DFT results

crystal; symmetry; case; method; remark; cell volume per atom [Å3/atom]; experiment
Cs2Bi2O5; P1; -1.5% [100] uniaxial strain; PBEsol; -; 23.3; -
Ca3YSc2Pt6; C2; -; SevenNet-l3i5 (machine-learned potential); -; 21.5; -
In4As3Sb; Pmm2; -; PET-MAD-S 1.6 (machine-learned potential); -; 29.9; -
Lu6TeS12; R-3; -; SOGGA; -; 21.8; -
CrN; P6_3mc; -; MACE-MPA-0 (machine-learned potential); -; 8.2; CrN (Fm-3m): volume = 8.92 Å³/atom (diffraction)
Ga3GeCN3; Pm; -; PBEsol; -; 11.5; -
BaSrHf2O6; Imm2; -; PBEsol; -; 13.9; -
MgHgBeS3; Imm2; -4.5% isotropic strain within the (001) plane; HSE06; -; 19.6; -
PbSi5C6; Pmm2; -; PET-OMAD-S (machine-learned potential); -; 11.4; -
HgCd2S2Se; Imm2; -; r2SCAN; -; 26.8; -
BaLaZn2Sb2; P-3m1; -; WC; -; 27.6; -
Zr2MoPd; Fm-3m; -; LDA; -; 17.5; -
SnGe3SeTe3; Pm; -; rVV10; -; 29.9; -
ScNiAs; F-43m; -0.5% isotropic strain within the (001) plane; LDA; -; 15.3; -
Sc2ZnAl; P4/mmm; +1% biaxial strain in the (110) plane; SG4; -; 18.8; -
RuPtCuAl3; Amm2; -; r2SCAN; -; 13.9; -
Sn5Si3; Amm2; -; r2SCAN; -; 29.0; -
Sr6SiGeO2; Imm2; -; MACE-MPA-0+D3(BJ) (machine-learned potential); -; 24.8; -
TiV; P21/m; -; PET-OMat-S (machine-learned potential); -; 15.3; -
CdHg3SeTe3; Amm2; -; HSE06; -; 33.7; -
BaZn3Al4; P4/mmm; -; r2SCAN; -; 20.2; -
KCs2F3; I4/mmm; -; MS1; -; 33.0; -
InB3Sb4; P-4m2; -; MACE-MPA-0 (machine-learned potential); doubtful: it relaxed to a cell whose proportions differ from the given one's by over 8%; 21.9; -
ScZn2SbO6; R3; +1.2% [0001] uniaxial strain; PBEsol; -; 11.1; -
KIF; I4/mmm; -; PBEsol; -; 27.2; -
ε-Ti2N; P42/mnm; +0.75% uniaxial strain along [110]; GFN1-xTB (tight binding); -; 12.3; unstrained Ti2N (P42/mnm): volume = 12.37 Å³/atom (diffraction)
La2SbSe; P4/mmm; -; LDA; -; 30.1; -
NaBO2; Cmc2_1; -1.5% [010] uniaxial strain; r2SCAN; -; 12.9; unstrained NaBO2 (R-3c): volume = 11.08 Å³/atom (diffraction)
LiCuIn2TeSe3; Cm; -; PBEsol; -; 26.2; -
Cs2SI4Br2; I4/mmm; -; PBEsol; -; 37.4; -
Bi3AsS3Te3; Pm; -; r2SCAN+D3(BJ)-ATM; -; 29.3; -
Zr4NiCu; I422; -; mBEEF; -; 18.3; -